With HSE06 hybrid DFT, we obtain for MgZn3S2Se2 (Pmm2) (on the lattice of CdZn3S2Se2) a calculated VBM–CBM gap of 2.74 eV.

With r2SCAN meta-GGA, we obtain for Ba2GeO2S2 (#11) a calculated VBM–CBM gap of 3.29 eV.

Calculations on CoPtCu6 (#187) with r2SCAN meta-GGA yield a calculated VBM–CBM gap of 0.00 eV.

Calculations on SnGe5 (P21/m) with TM yield a calculated VBM–CBM gap of 0.00 eV.

Calculations on Au8Zn2Mg (#12) with HISS yield a calculated VBM–CBM gap of 0.00 eV.

Calculations on SrSO (#44) (lattice parameters set to CaSO values) with HSE06 hybrid DFT yield a calculated VBM–CBM gap of 2.65 eV.

Calculations on Nb2PtLi3 (Pmm2) with HSE06 hybrid DFT yield a calculated VBM–CBM gap of 0.00 eV.

With r2SCAN meta-GGA, we obtain for La3Au2 (#167) a calculated VBM–CBM gap of 0.00 eV.

As measured, W0.5Mo0.5Se2 (monolayer, P63/mmc) has an optical gap of 1.63 eV (monolayer, 12 K, photoluminescence). With HSE06+D3, we obtain for ordered W0.5Mo0.5Se2 (#187) (P-6m2 ordering, 0% unlike pairs) a calculated VBM–CBM gap of 1.50 eV.

With HSE06 hybrid DFT, we obtain for calcium ferrite-type CaAl2O4 (Pnma) (at 8 GPa) a calculated VBM–CBM gap of 6.80 eV.

Calculations on RbTaP2O8 (#12) with r2SCAN0 yield a calculated VBM–CBM gap of 6.13 eV.

Calculations on Na2H4ScO4Cl (P4/nmm) (on the lattice of Na2H4AlO4Cl) with HSE06 hybrid DFT yield a calculated VBM–CBM gap of 6.53 eV.

With SOGGA, we obtain for Mn7InN2 (#123) (remark: doubtful) a calculated VBM–CBM gap of 0.00 eV.

With r2SCAN meta-GGA, we obtain for La2Y3ScO9 (#156) a calculated VBM–CBM gap of 3.61 eV.

With PBEsol+D3(BJ), we obtain for C3H6N8 (#2) (biaxial ε_∥ = +2%, (001) plane) a calculated VBM–CBM gap of 4.04 eV.

Calculations on Sc5RhPd4 (P4/mmm) (-1% biaxial strain in the (100) plane) with r2SCAN-L yield a calculated VBM–CBM gap of 0.00 eV.

Measurements on unstrained PbHfO3 (perovskite, Pbam) find a band gap of 3.4 eV (optical measurement). Calculations on PbHfO3 (Ima2) (+1.5% shear strain between [001] and [010]) with HSE06 hybrid DFT yield a calculated VBM–CBM gap of 3.18 eV.

With HSE06 hybrid DFT, we obtain for Ta2NbGe2 (#127) a calculated VBM–CBM gap of 0.00 eV.

In experiments on GaCuS2 (chalcopyrite, I-42d), the band gap is 2.53 eV (298 K, direct). Calculations on GaCuS2 (R-3m) with B1WC yield a calculated VBM–CBM gap of 1.60 eV.

Calculations on LiNbO3-type ZnGeO3 (R3c) (at 1.5 GPa) with HSE06 hybrid DFT yield a calculated VBM–CBM gap of 3.78 eV.

With HSE06+D3(BJ), we obtain for C34H20F4O2 (P-1) (at 1.5 GPa) a calculated VBM–CBM gap of 1.62 eV.

Calculations on ErSb2O4Cl (#123) with DFT (PBEsol) yield a calculated VBM–CBM gap of 0.34 eV.

Calculations on Pb3ZnSe4 (#215) with LDA (VWN) yield a calculated VBM–CBM gap of 0.00 eV.

With OFR2, we obtain for NbW7 (#123) (at a pressure of 8 GPa) a calculated VBM–CBM gap of 0.00 eV.